First-principles data

Formula  Symmetry  System  measured  Method  Remark  Result
Ta₂AsP  #44  (010) surface plane, 5.1 Å slab  -  DFT-PBEsol  -  work function 4.6 eV
In₃PAs₂  #5  (100) surface plane, 12.6 Å slab  -  SevenNet-l3i5+D3(BJ) (machine-learned potential)  -  surface energy 0.7 J/m²
BaNi2AsP  I4mm  (100) surface, 7.9 Å film  -  DFT-PBEsol  -  work function 3.7 eV
AlGa₃Mg₂O₈  #8  oxygen-site fluorine (FO) (site 6 of 6), F doping level: 6.25%  -  optB88-vdW  -  calculated widest gap near the Fermi level 2.039 eV; calculated gap between filled and empty levels 0.000 eV
mercury(II) sulfate (HgSO₄)  #31  2D slab, 1-layer  -  r2SCAN+rVV10  -  electron affinity 4.8 eV
AlInAsP  #156  (112̄0) surface plane, 6.2 Å slab  -  DFT-r2SCAN  -  surface energy 0.7 J/m²
HfSiC₂  #156  -  -  DFT-PBE  -  hole mass (harmonic mean over directions) 1.074 m_e; shear modulus (Hill average) 49.91 GPa; Young's modulus (Hill average) 136.5 GPa; elastic constant C11 294.6 GPa; elastic constant C12 93.35 GPa
silver(I) nitrite (AgNO₂)  #44  -  volume 14.10 Å³/atom (diffraction)  PET-OMAD-S+D3(BJ) (machine-learned potential)  -  volume 13 Å³ per atom
Ta6GeSi  Pm-3  -  -  LAK  -  density of states within about 0.4 eV of the Fermi level 0.841 states/eV per atom
rock-salt ScN  Fm-3m  (001) surface, 6.8 Å film  -  DFT-PBEsol  doubtful: it includes the strain energy of another functional's geometry  surface energy 1.4 J/m²
VCrO₃  #161  vanadium-site manganese (Mn_V), site fraction 1/8  -  r2SCAN+rVV10  -  density of states within about 0.4 eV of the Fermi level 0.244 states/eV per atom; spin polarisation near the Fermi level -100 %; net spin moment of the cell 6 μB; largest spin moment on one atom 3.694 μB
hafnium zirconate (HfZrO₄)  #11  (010) surface plane, 7.1 Å slab  -  DFT-PBE  -  ionization energy 6.0 eV
titanium diantimonide (TiSb₂)  -  (101)-cut slab, about 11 Å thick, with aluminum in place of the outermost antimony  -  DFT-PBEsol  -  calculated band gap 0.0 eV
beta-Ge3N4  P63/m  (0001) surface, 7.8 Å film  -  PET-OMAD-S+D3(BJ) (machine-learned potential)  -  surface energy 2.4 J/m²
ZnHg₃S₃Se  #6  -  -  DFT-r2SCAN  -  volume 25 Å³ per atom
HfAl₂O₅  #63  -  -  mBJ  doubtful  electron effective mass 1.46 electron masses